DFT results

Within PBEsol, AuIn (#166) is found to have a volume of 21.5 Å³ per atom.

Within PBE, LiNaNbO6Ta (#146) is found to have a volume of 11.7 Å³ per atom.

Within LDA, Ga7InP8 (#156) is found to have a volume of 20.2 Å³ per atom.

Ni3Sb2Sn2 (#12) (-3% uniaxial deformation along [001]) was studied in r²SCAN, where its volume equals 17.9 Å³ per atom.

potassium hexachloromolybdate(IV) (#225) was studied in PBEsol, where its volume equals 25.3 Å³ per atom. When it is measured, the volume is 26.55 Å³/atom (diffraction).

Within TPSS, w-boron nitride (#186) is found to have a volume of 6.0 Å³ per atom. Measurements on BN (F-43m) find a volume of 5.91 Å³/atom (diffraction).

Within r²SCAN, Bi2NbTa (#8) is found to have a volume of 22.9 Å³ per atom.

elemental silicon (#139) was studied in PET-OMat-S (machine-learned potential), where its volume equals 14.5 Å³ per atom. Experiment gives Si (Fd-3m) a volume of 20.02 Å³/atom (298 K, diffraction).

Within PBE, nickelous oxide (#131) is found to have a volume of 10.0 Å³ per atom. Experimentally, NiO (Fm-3m) has a volume of 9.11 Å³/atom (diffraction).

Within PBEsol, GaAl4Sb5 (R3m) is found to have a volume of 29.1 Å³ per atom.

Within PBEsol, GST-124 (#166) (biaxially strained by +1% in the (10-10) plane) is found to have a volume of 29.1 Å³ per atom.

AlCoCuW (#99) (-1% uniaxial deformation along [100]) was studied in EAM (force field), where its volume equals 13.9 Å³ per atom.